DFT results

[DFT-PBEsol] MgZnBi4Se8 [R3m]: cell volume per atom = 28.6 A^3/atom
[DD-r2SCANH+SOC] orthorhombic C₄H₆N₂Te₂Ge [Pmmn, #59], at 1 GPa: computed bandgap energy = 4.34 eV
[DFT (LDA)] orthorhombic calcium titanium selenide Ca₂TiSe₄ [Cmmm, #65]: computed lowest direct band-gap energy E_dir = 0.299 eV
[rMS-RPBEl] tetragonal barium gold lead arsenide Ba₂Au₃Pb₄As [P-4m2, #115]: cell volume per atom = 29.1 A^3/atom
[HISS] tetragonal Ca-Ti-In compound CaTi₂In₄ [I4/mmm, #139]: stiffness matrix element C33 = 151.7 GPa, stiffness matrix element C44 = 30.91 GPa, ν_VRH = 0.275, polycrystalline longitudinal sound velocity = 4.512 km/s, vt (polycrystal) = 2.514 km/s, Debye temperature from elastic constants = 297.4 K
[TPSS] orthorhombic ordered Sn₀.₅Ge₀.₁₂₅Si₀.₃₇₅ [Amm2, #38] (remark: doubtful: it includes the strain energy of another functional's geometry): formation energy from the elements = 0.12 eV atom⁻¹
[MS1] monoclinic HgZn₃SSe₃ [Cm, #8]: computed lowest direct band-gap energy E_dir = 0.890 eV
[DFT-PBEsol] CaPbAg4Ge2S8 [P222]: cell volume per atom = 21.3 A^3/atom
[DFT-r2SCAN] tetragonal Ca-Au-Ga compound CaAuGa₃ [I4mm, #107]: N(E) within ~0.2 eV of EF = 0.325 states/eV per atom, Hill-averaged shear modulus GH = 27.54 GPa, Young's modulus (Voigt–Reuss–Hill average) = 73.31 GPa, stiffness matrix element C11 = 110.5 GPa, stiffness matrix element C12 = 27.66 GPa, stiffness matrix element C13 = 69.83 GPa
[DFT-r2SCAN] orthorhombic WGeO₄ [Pnna, #52], biaxial ε∥ = +2%, (001) plane: a-axis lattice constant = 5.657 angstrom, b-axis lattice constant = 11.65 angstrom, length of lattice vector c = 4.920 angstrom, ρ = 6.566 g/cm^3, mean NN distance = 1.868 angstrom, shortest bond length from W to its first coordination sphere = 1.805 angstrom
[TM] higher manganese silicide Mn₄Si₇ (remark: doubtful: the cell isn't fully relaxed): cell volume per atom = 11.5 A^3/atom; vs experiment: volume = 12.16 Å³/atom (diffraction)
[PET-OMat-S (machine-learned potential)] tetragonal Co-Mn-Pd compound Co₂MnPd [P4/nmm, #129]: stiffness matrix element C44 = 115.1 GPa, ν_VRH = 0.291, polycrystalline longitudinal sound velocity = 5.186 km/s, vt (polycrystal) = 2.814 km/s, Debye temperature from elastic constants = 402.7 K
[DFT-r2SCAN] TaCrNi6 [Pmm2]: N(E) within ~0.4 eV of EF = 0.864 states/eV per atom, largest local magnetic moment (spin contribution) = 2.647 μ_B
[SevenNet-0 (machine-learned potential)] cubic ytterbium lead carbide Yb₃PbC [Pm-3m, #221] (remark: without LO-TO splitting): highest Γ-point phonon frequency = 291 cm-1
[DFT-HSE06] orthorhombic lead mercury tin sulfide Pb₂HgSnS₄ [Pmm2, #25]: computed bandgap energy = 0.00 eV
[PET-OMAD-S (machine-learned potential)] monoclinic iridium platinum germanide IrPt₂Ge₄ [C2/m, #12] (remark: without LO-TO splitting): highest Γ-point phonon frequency = 258 cm-1
[DFT-HSE06] orthorhombic Pd-Au-Cu-Sn compound Pd₄AuCuSn₂ [Pmmm, #47], biaxial ε∥ = -1.5%, (001) plane: cell volume per atom = 16.0 A^3/atom
[DFT-r2SCAN] tetragonal Na₂SiMoN₄ [I-4, #82], biaxial ε∥ = +3%, (001) plane: cell volume per atom = 13.8 A^3/atom
[DFT-HSE06] hexagonal CdZnSSe [P6₃mc, #186], same cell size and shape as MgZnSSe: computed lowest direct band-gap energy E_dir = 2.490 eV, optical transition energy (median) = 7.114 eV; vs experiment: Cd0.5Zn0.5S0.5Se0.5 (wurtzite, P63mc): band gap = 2.43 eV (film, 300 K, optical transmission)
[DFT-r2SCAN] D023 MnPd3 [I4/mmm], -4.5% biaxial strain in the (001) plane: cell volume per atom = 14.5 A^3/atom; vs experiment: unstrained MnPd3 (I4/mmm): volume = 14.83 Å³/atom (diffraction)
[r2SCAN+rVV10] 1T-NbSe₂: N(E) within ~0.2 eV of EF = 0.589 states/eV per atom, average vF = 4.659 10⁵ m/s
[WC] monoclinic Pd-Pt-Sn compound Pd₂PtSn₄ [C2/m, #12], same cell size and shape as Pd₂NiSn₄: N(E) within ~0.2 eV of EF = 0.355 states/eV per atom
[rVV10] monoclinic SnTa₂Te₅Se [Cm, #8]: N(E) within ~0.2 eV of EF = 0.456 states/eV per atom
[N12] cubic Mn-Co-Al compound Mn₂CoAl [F-43m, #216], biaxial ε∥ = -1.5%, (110) plane (remark: doubtful): largest local magnetic moment (spin contribution) = 2.053 μ_B, ΔE vs. the undeformed cell = 7.445 meV atom⁻¹, average in-plane stress (tensile positive) = -7.167 GPa
[DFT-PBEsol] CsGeO [I4/mmm]: formation energy from the elements = -0.87 eV atom⁻¹
[DFT (LDA)] monoclinic Li₂SnGeS₄ [Cm, #8], biaxial ε∥ = -0.5%, (100) plane (remark: doubtful): hole effective mass (harmonic mean over directions) = 0.611 m_0
[WC] tetragonal Co-Ni-Ga compound Co₂NiGa [P4/mmm, #123], same cell size and shape as Pt₂NiGa: N(E) within ~0.2 eV of EF = 1.663 states/eV per atom, average vF = 1.390 10⁵ m/s, DOS spin polarization near EF = -82.74 %, largest local magnetic moment (spin contribution) = 1.483 μ_B
[DFT-r2SCAN] tetragonal zirconium gallium silicide Zr₄GaSi [I422, #97], at 3 GPa: a-axis lattice constant = 6.605 angstrom, length of lattice vector c = 5.339 angstrom, ρ = 6.597 g/cm^3, mean NN distance = 2.778 angstrom, shortest bond length from Si to its first coordination sphere = 2.670 angstrom, maximum distance from Si to its first-shell neighbors = 2.832 angstrom
[GW (G₀W₀@r2SCAN)] hexagonal thallium rubidium lanthanum oxide TlRbLa₂O₄ [P-6m2, #187]: computed lowest direct band-gap energy E_dir = 3.140 eV
[WC] tetragonal magnesium cadmium zinc selenide Mg₂CdZn₂Se₅ [I-4m2, #119]: stiffness matrix element C13 = 50.74 GPa, stiffness matrix element C33 = 68.95 GPa, stiffness matrix element C44 = 22.90 GPa, ν_VRH = 0.365, polycrystalline longitudinal sound velocity = 4.205 km/s, vt (polycrystal) = 1.938 km/s
[PET-OMat-S (machine-learned potential)] rhombohedral magnesium silver manganese oxide MgAg₂Mn₂O₆ [R-3, #148]: cell volume per atom = 12.0 A^3/atom
[HISS] trigonal Co-Ni-Sn compound CoNi₃Sn₂ [P-3m1, #164], biaxial ε∥ = -3.6%, (0001) plane: N(E) within ~0.2 eV of EF = 0.429 states/eV per atom